Simulation summary

crystal; space group; case; functional; remark; result; lab value
InSn; Cmme; at p = 1.5 GPa; DFT (PBE); -; "lattice constant a 4.550 Å; lattice constant b 4.548 Å; lattice constant c 10.43 Å; density 7.189 g/cm³; mean distance to the nearest neighbour 3.217 Å; shortest distance from In to its first shell of neighbours 3.217 Å"; -
TiMoRu6; P-6m2; -; DFT (PBEsol); -; "lattice constant a 5.449 Å; lattice constant c 4.287 Å; density 11.30 g/cm³; mean distance to the nearest neighbour 2.655 Å; shortest distance from Ti to its first shell of neighbours 2.649 Å; longest distance from Ti to its first shell of neighbours 2.724 Å"; -
Li2NbBiO6; R-3; -; DFT (PBEsol); -; "lattice constant a 5.210 Å; lattice constant c 14.31 Å; density 6.095 g/cm³; mean distance to the nearest neighbour 1.972 Å"; -
Ag2MnSiO4; P-3m1; +4.5% biaxial strain parallel to (0001); PBE+D3(BJ); -; "lattice constant a 2.887 Å; lattice constant c 15.15 Å; density 5.509 g/cm³; mean distance to the nearest neighbour 2.070 Å; shortest distance from Si to its first shell of neighbours 1.875 Å; longest distance from Si to its first shell of neighbours 1.875 Å"; -
ordered Zr0.5Ti0.5O2; P21/m; at p = 5 GPa; DFT (PBEsol); -; "lattice constant a 6.174 Å; lattice constant b 3.631 Å; density 5.349 g/cm³; mean distance to the nearest neighbour 1.901 Å; shortest distance from Zr to its first shell of neighbours 1.969 Å; change in volume -7.457 %"; Zr0.5Ti0.5O2 (orthorhombic, Pbcn) at ambient pressure: density = 5.15 g/cm³ (theoretical density from unit cell)
baddeleyite TiO2; -; -; DFT (PBEsol); -; "lattice constant a 4.784 Å; lattice constant b 4.866 Å; lattice constant c 5.004 Å; density 4.624 g/cm³; mean distance to the nearest neighbour 1.914 Å; β of the conventional cell 100.0 °"; density = 4.72 g/cm³ (akaogiite)
Na2CeYSe4; C2/m; -; DFT (PBEsol); -; "lattice constant a 13.96 Å; lattice constant b 4.164 Å; lattice constant c 7.216 Å; density 4.751 g/cm³; mean distance to the nearest neighbour 2.899 Å; β of the conventional cell 99.93 °"; -
rhombohedral BiAlO3; R3c; at 2.5 GPa, started as R3c; DFT (PBE); -; "lattice constant a 5.394 Å; lattice constant c 13.34 Å; density 8.418 g/cm³; mean distance to the nearest neighbour 1.983 Å; shortest distance from Bi to another atom 2.353 Å"; "BiAlO3 (R3c) at ambient pressure: a = 5.375, c = 13.391 Å (powder); BiAlO3 (perovskite, R3c) at ambient pressure: density = 8.201 g/cm³ (from unit-cell volume)"
HfZrNbN3; I4mm; +1.6% biaxial strain in the (001) plane; DFT (PBEsol); -; "lattice constant a 3.214 Å; lattice constant c 13.38 Å; density 9.717 g/cm³; mean distance to the nearest neighbour 2.201 Å; shortest distance from N to its first shell of neighbours 2.140 Å; longest distance from N to its first shell of neighbours 2.319 Å"; -
ordered Mg0.5Zn0.5Se; P3m1; +0.8% biaxial strain parallel to (0001); DFT (PBE); -; "lattice constant a 4.180 Å; lattice constant c 6.748 Å; density 4.027 g/cm³; mean distance to the nearest neighbour 2.520 Å; shortest distance from Zn to its first shell of neighbours 2.488 Å; longest distance from Zn to its first shell of neighbours 2.536 Å"; -
BiCoO2S; Pmm2; -; rev-vdW-DF2; not the ground state; "lattice constant a 3.559 Å; lattice constant b 4.243 Å; lattice constant c 4.925 Å; density 7.410 g/cm³; mean distance to the nearest neighbour 2.052 Å"; -
Al2Cu; P-3m1; +2.4% biaxial strain parallel to (0001); DFT (PBE); -; "lattice constant a 2.928 Å; lattice constant c 6.174 Å; density 4.258 g/cm³; mean distance to the nearest neighbour 2.577 Å; shortest distance from Cu to its first shell of neighbours 2.577 Å; longest distance from Cu to its first shell of neighbours 2.928 Å"; unstrained Al2Cu (θ, I4/mcm): density = 4.36 g/cm³
GaAl2N3; P3m1; -1% biaxial strain parallel to (11-20); DFT (PBEsol); -; "lattice constant a 3.105 Å; lattice constant c 7.574 Å; density 4.318 g/cm³; mean distance to the nearest neighbour 1.888 Å; shortest distance from N to its first shell of neighbours 1.874 Å; longest distance from N to its first shell of neighbours 1.942 Å"; -
MnFeSe2; P-4m2; -; rev-vdW-DF2; -; "lattice constant a 3.541 Å; lattice constant c 5.775 Å; density 6.162 g/cm³; mean distance to the nearest neighbour 2.375 Å"; -
Ni4B3; Pnma; -1% biaxial strain in the (001) plane; r2SCAN meta-GGA; -; "lattice constant a 11.72 Å; lattice constant b 2.950 Å; lattice constant c 6.579 Å; density 7.800 g/cm³; mean distance to the nearest neighbour 1.978 Å; shortest distance from Ni to its first shell of neighbours 1.991 Å"; "Ni4B3 (Pnma): a = 11.954, b = 2.982, c = 6.568 Å (diffraction, on the paper's own axes); unstrained Ni4B3 (o-Ni4B3, orthorhombic, Pnma): density = 7.55 g/cm³"
Rb2TeO3; C2/m; -2% biaxial strain parallel to (010); DFT (PBEsol); -; "lattice constant a 11.39 Å; lattice constant b 6.537 Å; lattice constant c 7.305 Å; density 4.256 g/cm³; mean distance to the nearest neighbour 2.204 Å; shortest distance from O to its first shell of neighbours 1.865 Å"; -
ordered Si0.5Ge0.25Sn0.25; P3m1; uniaxially strained by -1.5% along [1-100]; DFT (PBEsol); -; "lattice constant a 4.006 Å; lattice constant c 6.753 Å; density 4.331 g/cm³; mean distance to the nearest neighbour 2.443 Å; shortest distance from Si to its first shell of neighbours 2.399 Å; longest distance from Si to its first shell of neighbours 2.597 Å"; -
Ba2ZrTiO6; Amm2; -; DFT (PBE); -; "lattice constant a 8.144 Å; lattice constant b 5.917 Å; lattice constant c 5.965 Å; density 5.889 g/cm³; mean distance to the nearest neighbour 2.134 Å; longest distance from Ba to its first shell of neighbours 3.138 Å"; -
Ba3Sr2Mn5O14; P-3m1; -; PBE+U; -; "lattice constant a 5.738 Å; lattice constant c 12.04 Å"; -
NiO; Fm-3m; -; DFT-LDA; doubtful; "lattice constant a 4.048 Å; density 7.477 g/cm³; mean distance to the nearest neighbour 2.024 Å"; a = 4.176 Å (rock salt, XRD), density = 6.8 g/cm³ (crystallised)
ScNbO4; P-4m2; -; DFT (PBE); -; "lattice constant a 3.516 Å; lattice constant c 5.266 Å; density 5.149 g/cm³; mean distance to the nearest neighbour 2.015 Å"; -
211 MAX phase Ti2AlC; -; -; DFT (PBE); -; "lattice constant a 3.066 Å; lattice constant c 13.74 Å; density 3.999 g/cm³; mean distance to the nearest neighbour 2.305 Å; shortest distance from Al to its first shell of neighbours 2.894 Å; longest distance from Al to its first shell of neighbours 3.066 Å"; a = 3.06, c = 13.647 Å (powder XRD), density = 4.1 g/cm³ (211 MAX phase)
ZrSnPtSe6; R3; -1.6% biaxial strain parallel to (0001); rev-vdW-DF2; -; "lattice constant a 6.411 Å; lattice constant c 18.56 Å; density 6.627 g/cm³; mean distance to the nearest neighbour 2.583 Å; shortest distance from Sn to its first shell of neighbours 2.704 Å; longest distance from Sn to its first shell of neighbours 2.735 Å"; -
HfWMo2N4; P2/m; +0.5% biaxial strain in the (100) plane; DFT (PBE); -; "lattice constant a 4.974 Å; lattice constant b 2.940 Å; lattice constant c 5.805 Å; density 11.94 g/cm³; mean distance to the nearest neighbour 2.198 Å; shortest distance from N to its first shell of neighbours 2.175 Å"; -
ordered Zr0.5Ti0.5Si2; F222; uniaxially strained by -2.4% along [100]; DFT (PBE); -; "lattice constant a 4.851 Å; lattice constant b 8.543 Å; lattice constant c 8.831 Å; density 4.563 g/cm³; mean distance to the nearest neighbour 2.602 Å; shortest distance from Ti to its first shell of neighbours 2.630 Å"; -
LaF3; Pnma; uniaxially strained by -1% along [100]; DFT (PBE); -; "lattice constant a 6.928 Å; lattice constant b 7.389 Å; lattice constant c 4.592 Å; density 5.535 g/cm³; mean distance to the nearest neighbour 2.469 Å; shortest distance from La to its first shell of neighbours 2.469 Å"; unstrained LaF3 (P-3c1): density = 5.94 g/cm³ (given as specific gravity)
TiNbAlC; P-6m2; +0.5% biaxial strain parallel to (0001); DFT (PBEsol); -; "lattice constant a 3.065 Å; lattice constant c 13.75 Å; density 5.336 g/cm³; mean distance to the nearest neighbour 2.306 Å; shortest distance from Nb to its first shell of neighbours 2.179 Å; longest distance from Nb to its first shell of neighbours 2.179 Å"; -
AlCo3; P-6m2; at p = 20 GPa; DFT (PBEsol); -; "lattice constant a 2.492 Å; lattice constant c 7.567 Å; density 8.317 g/cm³; mean distance to the nearest neighbour 2.366 Å; mean distance from the Al site to its 12 nearest neighbours 2.445 Å"; -
Cs2SnI6; Fm-3m; uniaxially strained by -1% along [111]; DFT (PBE); -; "lattice constant a 12.03 Å; density 4.376 g/cm³; mean distance to the nearest neighbour 3.203 Å; shortest distance from Sn to its first shell of neighbours 2.910 Å; longest distance from Sn to its first shell of neighbours 2.910 Å; mean transverse strain 0.249 %"; unstrained Cs2SnI6 (Fm-3m): a = 11.653 Å (powder, diffraction)
Ta2O5; Pmmn; +1.5% biaxial strain parallel to (001); DFT (PBEsol); -; "lattice constant a 3.896 Å; lattice constant b 13.19 Å; lattice constant c 3.854 Å; density 7.412 g/cm³; mean distance to the nearest neighbour 1.951 Å; shortest distance from Ta to its first shell of neighbours 1.925 Å"; unstrained Ta2O5 (rhombic): density = 8.2 g/cm³
WMoS3Se; P3m1; at p = 2 GPa; PBE+D3(BJ); -; "lattice constant a 3.163 Å; lattice constant c 12.01 Å; density 7.263 g/cm³; mean distance to the nearest neighbour 2.418 Å; shortest distance from Mo to its first shell of neighbours 2.390 Å; longest distance from Mo to its first shell of neighbours 2.512 Å"; -
Cr2SbTe; P-6m2; +2.4% biaxial strain in the (0001) plane; r2SCAN meta-GGA; -; "lattice constant a 4.153 Å; lattice constant c 6.150 Å; density 6.386 g/cm³; mean distance to the nearest neighbour 2.837 Å; shortest distance from Te to its first shell of neighbours 2.872 Å; longest distance from Te to its first shell of neighbours 2.872 Å"; -